First-principles data

When Y2MnFe3Al4C2 (Fmmm) is calculated with HSE06, the volume is 13 Å³ per atom.
We ran AM05 on Mo3Ag (P2/m, No. 10) (remark: doubtful: it includes the strain energy of another functional's geometry) and found that its energy of formation is 0.4 eV per atom.
We ran PBEsol on HfZrTaNb5S12 (P1, No. 1) and found that its bulk modulus is 67 GPa.
When Ni2RhAl (P4/mmm, No. 123) (on the lattice of Pt2RhAl) is calculated with HISS, the lowest optical phonon at the zone centre (negative if imaginary) is 141.4 cm⁻¹.
We ran r²SCAN on CsTlHfF6 (P312) and found that its energy of formation is -3.4 eV per atom.
When In4GaP5 (Imm2, No. 44) is calculated with r²SCAN, the energy of formation is -0.4 eV per atom.
When Zn2Hg2SeS2Te (Pm, No. 6) is calculated with PBEsol, the highest zone-centre vibration of the computed cell is 288.2 cm⁻¹.
We ran PET-OMat-S (machine-learned potential) on HfAuCu4 (F-43m, No. 216) (+2% biaxial strain in the (001) plane, other dimensions held) (remark: without LO-TO splitting) and found that its top optical phonon is 309 cm⁻¹.
When Mn5Al3 (Im-3m, No. 229) is calculated with PBEsol (remark: without LO-TO splitting), the top optical phonon is 416 cm⁻¹.
We ran DD-RSH-CAM on BaSr2HfSn2O9 (P3m1, No. 156) and found that its calculated smallest direct gap is 6.372 eV.
When MgZnTe2 (P-31m) is calculated with r²SCAN, the density is 5.705 g/cm³, the mean distance to the nearest neighbour is 2.921 Å, the lattice constant a is 7.209 Å, the lattice constant c is 6.691 Å, the mean distance from Mg to its 6 nearest neighbours is 2.932 Å and the mean distance from Zn to its 6 nearest neighbours is 2.924 Å.
When Sr3V2O8 (R-3m, No. 166) is calculated with revPBE0, the calculated band gap is 6.2 eV. In experiments on it, the band gap is 3.45 eV (powder, 295 K, UV-visible diffuse reflectance).
We ran LAK on Ta2WZrC4 (Cmmm, No. 65) (remark: doubtful: it includes the strain energy of another functional's geometry) and found that its energy of formation is -0.5 eV per atom.
When Ti2PdRhZn2In2 (P-4m2, No. 115) is calculated with PBEsol, the energy of formation is -0.4 eV per atom.
When MgLu2SnO6 (R-3) is calculated with r²SCAN (remark: doubtful), the hole mass (harmonic mean over directions) is 1.995 m_e.
When NaGaTe2 (P-4m2) is calculated with rSCAN, the calculated smallest direct gap is 0.736 eV.
When LaSi2Al2 (I4/mmm, No. 139) is calculated with SCAN, the density of states within about 0.2 eV of the Fermi level is 0.477 states/eV per atom.
We ran r²SCAN on HgInNO (Pmc21, No. 26) (remark: without LO-TO splitting) and found that its top optical phonon is 561 cm⁻¹.
We ran TASK on chalcopyrite CuAlSe2 (I-42d) and found that its calculated smallest direct gap is 2.446 eV. As measured, it has a band gap of 2.67 eV (295 K).
We ran SevenNet-l3i5 (machine-learned potential) on Na2SnTeO6 (R3, No. 146) and found that its shear modulus (Hill average) is 30.37 GPa, its Young's modulus (Hill average) is 79.16 GPa, its elastic constant C11 is 180.3 GPa, its elastic constant C12 is 84.62 GPa, its elastic constant C13 is 21.91 GPa and its elastic constant C33 is 73.75 GPa.
We ran r²SCAN on Ta4CoSi (I422) and found that its energy of formation is -0.4 eV per atom.
When LiVS3 (Cm) is calculated with HSE06, the calculated smallest direct gap is 2.098 eV.
When LaRuRh (Imma) is calculated with r²SCAN (remark: without LO-TO splitting), the top optical phonon is 251 cm⁻¹.
When WC-type ZrSe is calculated with rMS-RPBEl, the volume is 20 Å³ per atom.